| formula | symmetry | system | method | remark | result | lab value |
|---|---|---|---|---|---|---|
| NbTi₃C₂Si₂ | Pmm2 | -0.5% equibiaxial strain in (010) | DFT (PBEsol) | - | longest Si–X distance (X = first-shell neighbor) 3.040 Å; (010) out-of-plane strain 0.226 % | - |
| magnesium titanium oxide (MgTiO₃) | R3m | - | DFT (PBE) | without LO-TO splitting | highest optical phonon frequency at Γ 708 cm^-1 | MgTiO3 (R-3): highest zone-centre phonon 714 cm⁻¹ (powder, 293 K, Raman spectroscopy) |
| strontium zirconium oxide (SrZr₃O₆) | R32 | in the SrTi₃O₆ lattice | revPBE | - | mean density of states in a window of roughly ±0.2 eV centred on EF 0.616 states/eV per atom | - |
| HfMoSi₂C₄ | P3m1 | -2% equibiaxial strain in (0001) | DFT (r2SCAN) | - | (0001) out-of-plane strain 1.115 % | - |
| Si₅GeN₈ | Pm | - | GFN1-xTB (tight binding) | - | computed Eg (direct) 4.119 eV | - |
| indium aluminum gallium oxide (In₂AlGaO₆) | Imm2 | - | DFT (PBEsol) | - | atomic volume 16 Å³/atom | - |
| intermetallic Al₉PtNi₂ | P4/mmm | - | DFT (PBEsol) | - | calculated density 5.409 g cm⁻³; average nearest-neighbor distance 2.672 Å; lattice parameter a 3.863 Å; cell length c 11.43 Å; avg. 1NN shell distance (Al site) 2.781 Å | - |
| cadmium sodium oxide (CdNaO₂) | P4/mmm | - | DFT (PBE) | - | atomic volume 13 Å³/atom | - |
| chromium iron ruthenium nitride (Cr₂FeRuN) | P4/mmm | under 4.5 GPa pressure | DFT (PBEsol) | - | mean density of states in a window of roughly ±0.2 eV centred on EF 1.169 states/eV per atom | - |
| lead titanium manganese oxide (Pb₂TiMnO₆) | P4/mmm | uniaxially strained by -1.6% along [110] | DFT-LDA | - | lattice parameter a 3.827 Å; cell length c 7.659 Å; calculated density 9.080 g cm⁻³; average nearest-neighbor distance 2.047 Å; shortest O–neighbor distance in the first coordination shell 1.858 Å; longest O–X distance (X = first-shell neighbor) 1.972 Å | - |
| thallium vanadium fluoride (TlVF₄) | C2/c | - | PBE+U | - | maximum site-projected spin moment 1.900 μB | - |
| Nb₂TaGeO₈ | Pmm2 | - | SevenNet-l3i5 (machine-learned potential) | doubtful: it relaxed to a cell whose proportions differ from the given one's by over 8% | formation energy from the elements -2.2 eV per atom | - |